First-principles data

When the (211) surface of Sr2FeIrO6 [P-1] is calculated with r2SCAN meta-GGA, the surface energy is 1.26 J/m2.

When Sr3CoGaO6 [R-3c] (no spin) is calculated with r2SCAN meta-GGA, the modulus of elasticity in shear is 74.4 GPa and the elastic modulus (E) is 188 GPa.

When hafnium titanium telluride (HfTi$_4$Te$_{10}$) [C2/m, monoclinic] is calculated with r2SCAN+rVV10, the modulus of elasticity in shear is 20 GPa and the elastic modulus (E) is 50 GPa.

In the lab, (NH4)2NaAlF6 (Fm-3m) shows a volume of 8.07 Å³/atom (295 K, diffraction). When (NH4)2NaAlF6 [Fm-3m] is calculated with r2SCAN meta-GGA, the mean atomic volume is 8.1 Å³/atom.

We ran HSE06 hybrid DFT on CdIn4As4Se [R3m] and found that its theoretical minimum vertical gap between the valence and conduction bands is 0.44 eV.

When thortveitite-type Mg$_2$As$_2$O$_7$ is calculated with r2SCAN meta-GGA, the optical dielectric constant calculated with r2SCAN is 2.97.

We ran r2SCAN meta-GGA on TaSbO4 [P-1] and found that its E$_f$ is -2.38 eV/atom.

When BaCaPb intermetallic [Pnma, orthorhombic] is calculated with r2SCAN meta-GGA, the E$_f$ is -0.78 eV/atom.

We ran r2SCAN meta-GGA on calcium copper germanide (CaCuGe$_2$) [Cmcm, orthorhombic] and found that its E$_f$ is -0.45 eV/atom.

When Ba$_2$LaPd$_9$ intermetallic [R$\bar{3}$m, rhombohedral] is calculated with r2SCAN meta-GGA, the bulk modulus is 103 GPa.

When Mg$_4$NiO$_6$H$_2$ [R$\bar{3}$m, rhombohedral] is calculated with r2SCAN+U+rVV10 (remark: the magnetic order is undecided), the largest atom-resolved magnetic moment is 1.70 μB, the μ_0M_s is 0.21 T and the magnetic energy difference ΔE = E$_{other}$ − E$_{FM}$ (lowest-energy other order) is 0.0 meV per magnetic atom.

When interstitial iron ($\mathrm{Fe_{i}}$) in NaLi$_2$LaBi$_2$ intermetallic [P$\bar{3}$m1, trigonal] is calculated with the study of a defect (r2SCAN+rVV10, against HSE06's band edges), the defect formation energy at mid-gap under the most favorable growth conditions is 2.25 eV and the midgap interstitial formation energy E$_{form}$ relative to the elemental phase is 2.25 eV.